Computed values

| Compound | Symmetry | Case | Theory | Average volume per atom [A^3/atom] | measured |
|---|---|---|---|---|---|
| orthorhombic Na<sub>2</sub>PdSe<sub>2</sub> | #36 | - | r²SCANh | 22.4 | - |
| monoclinic TiSeS | #11 | - | r²SCAN+D4 | 21.1 | - |
| cubic Mg<sub>26</sub>PdSe<sub>27</sub> | #225 | - | B3LYP | 21.1 | - |
| triclinic Ga<sub>7</sub>RhTi<sub>8</sub>F<sub>48</sub> | #2 | - | r²SCAN+U | 12.5 | - |
| rock-salt tin telluride | #225 | - | r²SCAN+rVV10 | 31.7 | volume 31.45 Å³/atom (diffraction) |
| hexagonal K<sub>6</sub>MgO<sub>4</sub> | #186 | - | HSE | 18.7 | - |
| orthorhombic La<sub>2</sub>AgSi<sub>3</sub> | #69 | - | r²SCAN | 22.6 | - |
| aurostibite (gold diantimonide) | - | - | r²SCAN | 25.4 | volume 24.60 Å³/atom (diffraction) |
| cubic BiIrSe | #198 | - | HSE06+D3 | 20.1 | - |
| monoclinic Ca<sub>6</sub>Pd<sub>5</sub> | #12 | - | r²SCAN-L | 25.7 | - |
| triclinic Cu<sub>3</sub>Mo<sub>2</sub>O<sub>9</sub> | #2 | - | r²SCAN | 13.4 | Cu3Mo2O9 (Pna21): volume 13.74 Å³/atom (diffraction) |
| orthorhombic Y<sub>2</sub>NiS | #63 | - | r²SCAN | 20.9 | - |
| rhombohedral Mn<sub>6</sub>Fe<sub>7</sub> | #160 | without spin polarization | r²SCAN | 10.4 | - |
| tetragonal V<sub>20</sub>Si<sub>3</sub>C<sub>8</sub>Cl | #89 | without spin polarization | r²SCAN | 10.6 | - |
| Au2InAlSe4 | I-4 | - | r²SCAN+rVV10 | 25.5 | - |
| monoclinic ordered AgIn<sub>0.125</sub>Ga<sub>0.875</sub>O<sub>2</sub> | #12 | - | r²SCANh | 12.2 | - |
| tetragonal AgIn<sub>2</sub>AsS<sub>2</sub> | #119 | - | r²SCAN | 25.9 | - |
| SrZnCl4 | I41/a | - | HSE | 25.8 | - |
| monoclinic Sr<sub>2</sub>Y<sub>2</sub>O<sub>5</sub> | #12 | - | r²SCAN | 16.1 | - |
| orthorhombic Ba<sub>2</sub>In<sub>5</sub>P<sub>5</sub> | #62 | - | r²SCAN+rVV10 | 26.4 | volume 26.16 Å³/atom (293 K, diffraction) |
| monoclinic Pb<sub>8</sub>Sn<sub>7</sub>RuTe<sub>16</sub> | #8 | - | r²SCAN+rVV10 | 32.5 | - |
| tetragonal Fe<sub>4</sub>CoAl<sub>5</sub> | #123 | - | r²SCAN | 12.3 | - |
| rhombohedral Hf<sub>2</sub>ZnAl<sub>3</sub> | #166 | - | r²SCAN | 16.8 | - |
| orthorhombic La<sub>7</sub>BiTa<sub>8</sub>O<sub>8</sub>N<sub>16</sub> | #42 | without spin polarization | HSE | 13.2 | - |
| rhombohedral Sb<sub>2</sub>TeS<sub>2</sub> | #160 | - | rev-vdW-DF2 | 26.8 | - |
| tetragonal Ba<sub>3</sub>Zr<sub>2</sub>O<sub>6</sub> | #139 | - | r²SCAN | 17.5 | - |
| orthorhombic AcMgGa<sub>2</sub> | #62 | - | r²SCAN | 25.2 | - |
| orthorhombic La<sub>7</sub>In<sub>3</sub> | #71 | - | r²SCAN+rVV10 | 31.9 | - |
| trigonal Rb<sub>4</sub>LaSb<sub>3</sub>O<sub>8</sub> | #164 | without spin polarization | r²SCAN | 21.2 | - |
| La2NiO4 | P42/ncm | - | r²SCAN+U | 13.7 | volume 13.51 Å³/atom (diffraction) |
| tetragonal SrEuMnO<sub>4</sub> | #107 | - | r²SCAN | 12.8 | - |
| stannite copper cadmium tin selenide | - | - | GGA-PBEsol | 24.0 | volume 24.26 Å³/atom (diffraction) |